Al1 Cu1 Pd1 Rh1 [F-43m], (111) biaxial strain, ε = +3% | r2SCAN+D3(BJ) | volume: 14 Å³ per atom
Ge1 Sc2 Si1 [Amm2], +2.25% shear deformation between [010] and [001] | LDA | density of states within about 0.2 eV of the Fermi level: 0.533 states/eV per atom | mean Fermi velocity: 4.191 10⁵ m/s
Zn2Si2As3P [C2] | r2SCAN | density: 4.420 g/cm³ | mean distance to the nearest neighbour: 2.329 Å | lattice constant a: 12.11 Å | lattice constant b: 5.557 Å | lattice constant c: 5.538 Å | β of the conventional cell: 116.9 °
Ag1 Br6 Cs2 Lu1 [Fm-3m] | revPBE0 | computed band gap: 5.0 eV
Ga4 Ir3 Ru1 [Im-3m] | LDA | bulk modulus: 264 GPa
Fe1 Hf1 Ir1 Tl1 [F-43m] | RPA@r2SCAN | energy of formation: -0.1 eV per atom
Hg1 Te2 Zn1 [I-42d], 4.5 GPa | PBEsol (remark: without LO-TO splitting) | top optical phonon: 215 cm⁻¹
SnZn4SSe4 [R3m] | HSE12s | computed band gap: 0.8 eV
Pb1 Se3 Te2 Zn4 [R3m] | r2SCAN (remark: doubtful: the gap is so narrow that the bands may be crossed or inverted) | computed band gap: 0.0 eV
Ga4 In1 N5 [R3m] | PET-MAD-S 1.6+D3(BJ) (machine-learned potential) | elastic constant C44: 75.25 GPa | Poisson's ratio (Hill average): 0.281 | Vickers hardness (empirical estimate): 13.85 GPa | longitudinal speed of sound in a polycrystal: 6.875 km/s | transverse speed of sound in a polycrystal: 3.792 km/s | elastic Debye temperature: 548.4 K
HfTaTi2N4 [I4/mmm] | PET-OMAD-S (machine-learned potential) | shear modulus (Hill average): 138.3 GPa | Young's modulus (Hill average): 356.4 GPa | elastic constant C11: 602.8 GPa | elastic constant C12: 121.3 GPa | elastic constant C13: 113.6 GPa | elastic constant C33: 622.7 GPa
Sr4SSe3 [P4/mmm] | PBEsol | hole mass (harmonic mean over directions): 0.422 m_e | shear modulus (Hill average): 30.37 GPa | Young's modulus (Hill average): 74.97 GPa | elastic constant C11: 85.27 GPa | elastic constant C12: 40.17 GPa
Al2 Ba1 Ca1 In2 Te8 [P422] | HSE06 | computed band gap: 1.5 eV
Au2 Hf1 Ti1 [P4mm] | HSE12s | computed band gap: 0.0 eV
Hf2 S1 Se1 Te2 [Imm2] | vdW-DF3-opt1 | density of states within about 0.2 eV of the Fermi level: 0.206 states/eV per atom
Be4Te3O [P-43m] | WC (remark: doubtful: it includes the strain energy of another functional's geometry) | energy of mixing from BeTe and BeO in the F-43m structure: 375.3 meV/atom
Bi1 Cr1 O3 [R3c] | r2SCAN | energy of formation: -1.8 eV per atom
GaAl2B2P5 [R3m] | PBEsol | transverse speed of sound in a polycrystal: 4.550 km/s | elastic Debye temperature: 588.7 K
Te1 Zn1 [P6<sub>4</sub>22], uniaxially strained by -2.4% along [1-100] | r2SCAN | lattice constant a: 4.225 Å | lattice constant c: 9.787 Å | density: 6.261 g/cm³ | mean distance to the nearest neighbour: 2.675 Å | shortest distance from Zn to its first shell of neighbours: 2.672 Å | longest distance from Zn to its first shell of neighbours: 2.695 Å [experimental value: unstrained Te1 Zn1 (sphalerite, F-43m): density = 5.68 g/cm³]
tetrataenite (NiFe), uniaxially strained by -3% along [100] | WC | net moment: 1.6 μB per atom [experimental value: unstrained NiFe (alloy, Fm-3m): saturation moment per atom = 1.64 μB (magnetic induction)]
Rb2TlInTe2 [Pm] | PBEsol | transverse speed of sound in a polycrystal: 1.093 km/s | elastic Debye temperature: 106.1 K
Au2 Ge2 Y1 [I4/mmm], 3 GPa | r2SCAN+SOC | volume: 19 Å³ per atom
Al3 As4 Ga2 P1 [Imm2], 0.5 GPa | GFN1-xTB (tight binding) | volume: 22 Å³ per atom
SiCl3 [R-3] | PBEsol+D3 | lowest optical phonon at the zone centre (negative if imaginary): 39.75 cm⁻¹